DFT results

## MgAgSb (magnesium silver antimonide) [F-43m], at 1.5 GPa
PBEsol results
incompressibility: 74 GPa

## WMoGe [R3m]
r2SCAN results
remark: without LO-TO splitting
top zone-centre optical mode: 240 1/cm

## ZnTe [F-43m], -1.5% biaxial strain in the (110) plane, other dimensions held
RPBE results
m_e*: 0.11 mₑ
measured: unstrained ZnTe (cubic, F-43m): electron mass = 0.122 m_e

## tiemannite (mercury selenide)
rSCAN results
calculated band gap E_g: 0.00 eV
measured: band gap = 0.0 eV (zero-gap material)

## SiO2 (silica) [I41/amd]
GW (G₀W₀@PBE) results
calculated minimum direct energy gap: 9.951 eV
measured: SiO2 (P42/mnm): optical gap = 8.75 eV (single crystal, 290 K, optical absorption threshold)

## rock salt potassium bromide [Fm-3m]
PBE results
incompressibility: 14 GPa
measured: bulk modulus = 14.8 GPa

## Al (aluminum), +2% uniaxial strain along [001]
r2SCAN results
resistivity ρ at 300 K: 2.2 μΩ·cm
measured: unstrained Al (Fm-3m): resistivity = 2.8 μΩ cm (293 K)

## half-Heusler ZrCoBi
r2SCAN results
m_h* (harmonic average over directions): 1.165 mₑ